tetragonal lanthanum niobate [No. 141] by OFR2 => V/N 16 Å3/atom [experimental value: LaNbO4 (C2/c): volume = 13.95 Å³/atom (diffraction)]
tetragonal K2LiScI2Br4 [No. 87], +0.75% biaxial strain in the (110) plane by r2SCAN+rVV10 => V/N 31 Å3/atom
cubic HfAuCu4 [No. 216] by r2SCAN+SOC => V/N 14 Å3/atom
triclinic CuAg3Si2Se6 [No. 1], at 1.5 GPa by PET-MAD-S 1.6 (machine-learned potential) => V/N 23 Å3/atom
tetragonal AgInCl4 [No. 82] by PBEsol => V/N 30 Å3/atom
hexagonal Zr3In [No. 194] by mBEEF => V/N 22 Å3/atom [experimental value: Zr3In (Pm-3m): volume = 22.18 Å³/atom (diffraction)]
CrAu3 [Pm-3m] by r2SCAN => V/N 17 Å3/atom
Ta2CrRu [P4/mmm] by SCAN => V/N 15 Å3/atom
hexagonal ZrPdAl [No. 194] by PBEsol => V/N 17 Å3/atom
MgMoN2 [P63/mmc], -2% uniaxial strain along [0001] by PET-OMat-S (machine-learned potential) => V/N 10 Å3/atom [experimental value: unstrained MgMoN2 (P63/mmc): volume = 9.68 Å³/atom (298 K, diffraction)]
Co3GaAl2 [P4/mmm] by r2SCAN => V/N 11 Å3/atom
orthorhombic BiCuO4 [No. 65] by PBEsol => V/N 12 Å3/atom
orthorhombic TiIr [No. 65] by PBEsol => V/N 15 Å3/atom [experimental value: TiIr (P4/mmm): volume = 14.74 Å³/atom (diffraction)]
monoclinic K3NaN4I2 [No. 8] by HSEsol => V/N 27 Å3/atom
orthorhombic Nb4VN5 [No. 38] by r2SCAN => V/N 10 Å3/atom
rhombohedral CB4Cl6O [No. 160] by r2SCAN+D3(BJ) => V/N 21 Å3/atom [experimental value: volume = 22.69 Å³/atom (292 K, diffraction)]
Sc3TiCu4 [P4/mmm] by MACE-MPA-0 (machine-learned potential) => V/N 17 Å3/atom
tetragonal Ga2AsN [No. 115] by PBEsol => V/N 16 Å3/atom
orthorhombic BaSrLa2Au8 [No. 71] by PET-MAD-S 1.6 (machine-learned potential) => V/N 26 Å3/atom
monoclinic Zr2Fe2Al [No. 12] by SevenNet-l3i5 (machine-learned potential) => V/N 16 Å3/atom
rhombohedral Ca3Zn3BiP2H3 [No. 146] by r2SCAN+SOC => V/N 18 Å3/atom
BiTlSe3 [R3m] by vdW-DF2 => V/N 33 Å3/atom
MgBeC4 [Cmmm] by rVV10 => V/N 12 Å3/atom
orthorhombic SbGaO3 [No. 54] by r2SCAN+D3(BJ)-ATM => V/N 13 Å3/atom
orthorhombic Zr4TaAl [No. 38] by EAM (force field) => V/N 22 Å3/atom
triclinic Ba2Ca2GaSn [No. 2] by PBEsol => V/N 36 Å3/atom
In7AlSb8 [F-43m] by r2SCAN => V/N 34 Å3/atom
cubic SnPtGe [No. 216] by MS0 => V/N 20 Å3/atom
Ca2Ag3La [P4/mmm] by LDA => V/N 24 Å3/atom
V [Im-3m], started as bcc by N12-SX => V/N 13 Å3/atom [experimental value: volume = 13.94 Å³/atom (diffraction)]
trigonal MgHg2Zn3S6 [No. 156], at 0.5 GPa by r2SCAN => V/N 22 Å3/atom
rhombohedral lithium nitrate [No. 155] by PBEsol => V/N 10 Å3/atom